First-principles data

Compound & Symmetry & Theory & Result & experimental value \\
\hline
monoclinic RbAg$_{3}$Te$_{2}$ & C2/m & r²SCAN & formation energy -0.47 eV atom⁻¹ & - \\
orthorhombic NaEuAu$_{2}$ & Cmcm & PBE & magnetization M 1.77 μ_B/atom & - \\
trigonal Hf(SO$_{4}$)(TeO$_{3}$) & P3 & r²SCAN+rVV10 & D$_{calc}$ 4.91 g/cm3; cohesive energy per atom 5.30 eV atom⁻¹ & - \\
tetragonal RbInS$_{2}$ & I4/mcm & r²SCAN+rVV10 & volume 26.8 Å^3/atom & RbInS2 (C2/c): volume 29.33 Å³/atom (diffraction) \\
Tl2PbSiTe4 & I-42m & HSE06 & computed direct band gap 1.18 eV & - \\
orthorhombic ZrVO$_{4}$ & Cmmm & r²SCAN+U & magnetization M 0.00 μ_B/atom & - \\
tetragonal Ra$_{2}$LaBiO$_{6}$ & P4/mnc & HSE06 & computed E$_{gap}$ 3.61 eV & - \\
CoFeF6 & P21/c & r²SCAN & volume 12.4 Å^3/atom & - \\